{"formula": "Nb2Ru3Co", "sg": "R-3m", "case": "on the lattice of Nb2Fe3Co", "xc": "DFT-r2SCAN", "remark": "without LO-TO splitting", "highest phonon wavenumber at q = 0 (without LO–TO splitting) [cm⁻¹]": 374}
{"formula": "Rb2MoI4Br2", "sg": "#139", "xc": "MACE-MPA-0 (machine-learned potential)", "remark": "doubtful: it relaxed to a cell whose proportions differ from the given one's by over 8%; without LO-TO splitting", "highest phonon wavenumber at q = 0 (without LO–TO splitting) [cm⁻¹]": 184}
{"formula": "Sb2Se2Te", "sg": "#166", "case": "+3% shear strain between [11-20] and [0001]", "xc": "MACE-MPA-0+D3(BJ) (machine-learned potential)", "remark": "without LO-TO splitting", "highest phonon wavenumber at q = 0 (without LO–TO splitting) [cm⁻¹]": 199}
{"formula": "GaAlN2", "sg": "#129", "xc": "DFT-PBEsol", "remark": "without LO-TO splitting", "highest phonon wavenumber at q = 0 (without LO–TO splitting) [cm⁻¹]": 713}
{"formula": "montroydite (HgO)", "xc": "DFT (LDA)", "remark": "without LO-TO splitting", "highest phonon wavenumber at q = 0 (without LO–TO splitting) [cm⁻¹]": 578}
{"formula": "SbSCl", "sg": "#156", "xc": "PET-MAD-S 1.6+D3(BJ) (machine-learned potential)", "remark": "without LO-TO splitting", "highest phonon wavenumber at q = 0 (without LO–TO splitting) [cm⁻¹]": 287}
{"formula": "Ba2NH", "sg": "P-3m1", "xc": "PET-MAD-S 1.6 (machine-learned potential)", "remark": "without LO-TO splitting", "highest phonon wavenumber at q = 0 (without LO–TO splitting) [cm⁻¹]": 703}
{"formula": "Ba2SrSnO", "sg": "#123", "xc": "DFT (LDA)", "remark": "without LO-TO splitting", "highest phonon wavenumber at q = 0 (without LO–TO splitting) [cm⁻¹]": 233}
{"formula": "CrPb2", "sg": "#180", "xc": "SevenNet-l3i5 (machine-learned potential)", "remark": "not the ground state; without LO-TO splitting", "highest phonon wavenumber at q = 0 (without LO–TO splitting) [cm⁻¹]": 111}
{"formula": "La2AsSe", "sg": "R-3m", "xc": "PET-OMAD-S (machine-learned potential)", "remark": "without LO-TO splitting", "highest phonon wavenumber at q = 0 (without LO–TO splitting) [cm⁻¹]": 164}
{"formula": "Y5Pb2O12", "sg": "#12", "xc": "DFT-r2SCAN", "remark": "without LO-TO splitting", "highest phonon wavenumber at q = 0 (without LO–TO splitting) [cm⁻¹]": 641}
{"formula": "ZrTiTe4", "sg": "#10", "case": "at 1.5 GPa", "xc": "rVV10", "remark": "without LO-TO splitting", "highest phonon wavenumber at q = 0 (without LO–TO splitting) [cm⁻¹]": 239}
{"formula": "Ag2CO3", "sg": "P21/m", "xc": "DFT-HSE06", "remark": "without LO-TO splitting", "highest phonon wavenumber at q = 0 (without LO–TO splitting) [cm⁻¹]": 1560}
{"formula": "Nb3TiMo4", "sg": "P4/mmm", "xc": "DFT-HSE06", "remark": "without LO-TO splitting", "highest phonon wavenumber at q = 0 (without LO–TO splitting) [cm⁻¹]": 282}
{"formula": "Lu10CuAu", "sg": "#139", "case": "-1.2% uniaxial strain along [001]", "xc": "DFT-r2SCAN", "remark": "without LO-TO splitting", "highest phonon wavenumber at q = 0 (without LO–TO splitting) [cm⁻¹]": 117}
{"formula": "CsPdO6Cl", "sg": "#149", "xc": "DFT-HSE06", "remark": "without LO-TO splitting", "highest phonon wavenumber at q = 0 (without LO–TO splitting) [cm⁻¹]": 776}
{"formula": "alpha-O", "sg": "#12", "case": "at 6 GPa", "xc": "r²SCAN+D3(BJ)", "remark": "without LO-TO splitting", "highest phonon wavenumber at q = 0 (without LO–TO splitting) [cm⁻¹]": 1633}
{"formula": "Li2NaInCl6", "sg": "#146", "case": "-1.6% biaxial strain in the (10-10) plane", "xc": "DFT-PBEsol", "remark": "without LO-TO splitting", "highest phonon wavenumber at q = 0 (without LO–TO splitting) [cm⁻¹]": 294}
{"formula": "Mg4SSe3", "sg": "#47", "xc": "DFT-PBEsol", "remark": "without LO-TO splitting", "highest phonon wavenumber at q = 0 (without LO–TO splitting) [cm⁻¹]": 295}
{"formula": "GePb2Si2C4Sn", "sg": "#1", "xc": "DFT-r2SCAN", "remark": "without LO-TO splitting", "highest phonon wavenumber at q = 0 (without LO–TO splitting) [cm⁻¹]": 733}
{"formula": "TaNb2Ru2N5", "sg": "P3m1", "xc": "DFT-PBEsol", "remark": "without LO-TO splitting", "highest phonon wavenumber at q = 0 (without LO–TO splitting) [cm⁻¹]": 610}
{"formula": "YScZr", "sg": "#156", "xc": "DFT-r2SCAN", "remark": "without LO-TO splitting", "highest phonon wavenumber at q = 0 (without LO–TO splitting) [cm⁻¹]": 185}
{"formula": "Ti2MoZr6N3", "sg": "#12", "case": "-1% uniaxial strain along [010]", "xc": "DFT-r2SCAN", "remark": "without LO-TO splitting", "highest phonon wavenumber at q = 0 (without LO–TO splitting) [cm⁻¹]": 680}
{"formula": "ScSBr", "sg": "#12", "xc": "DFT (LDA)", "remark": "without LO-TO splitting", "highest phonon wavenumber at q = 0 (without LO–TO splitting) [cm⁻¹]": 353}
{"formula": "TaTiV2N4", "sg": "Pmm2", "xc": "DFT-PBEsol", "remark": "without LO-TO splitting", "highest phonon wavenumber at q = 0 (without LO–TO splitting) [cm⁻¹]": 700}
{"formula": "TaNi5", "sg": "P-62m", "case": "-4.5% uniaxial strain along [0001]", "xc": "MACE-MPA-0 (machine-learned potential)", "remark": "without LO-TO splitting", "highest phonon wavenumber at q = 0 (without LO–TO splitting) [cm⁻¹]": 304}
{"formula": "Li2TeIBr5", "sg": "#8", "xc": "rVV10", "remark": "without LO-TO splitting", "highest phonon wavenumber at q = 0 (without LO–TO splitting) [cm⁻¹]": 262}
{"formula": "Hg3Cd5S8", "sg": "R3m", "xc": "PET-MAD-S 1.6 (machine-learned potential)", "remark": "without LO-TO splitting", "highest phonon wavenumber at q = 0 (without LO–TO splitting) [cm⁻¹]": 294}
{"formula": "orthorhombic perovskite BaTiO3", "xc": "DFT-PBEsol", "remark": "without LO-TO splitting", "highest phonon wavenumber at q = 0 (without LO–TO splitting) [cm⁻¹]": 518, "expt.": "highest zone-centre phonon 532 cm⁻¹ (Raman scattering)"}
{"formula": "YZr2N3", "sg": "#139", "case": "+1% biaxial strain in the (001) plane", "xc": "SevenNet-0 (machine-learned potential)", "remark": "without LO-TO splitting", "highest phonon wavenumber at q = 0 (without LO–TO splitting) [cm⁻¹]": 473}
{"formula": "CdHgZn4Te6", "sg": "#156", "xc": "DFT-r2SCAN", "remark": "without LO-TO splitting", "highest phonon wavenumber at q = 0 (without LO–TO splitting) [cm⁻¹]": 193}
{"formula": "Cu2Sb-type MnAlGe", "case": "at 15 GPa", "xc": "DFT-HSE06", "remark": "doubtful; without LO-TO splitting", "highest phonon wavenumber at q = 0 (without LO–TO splitting) [cm⁻¹]": 389}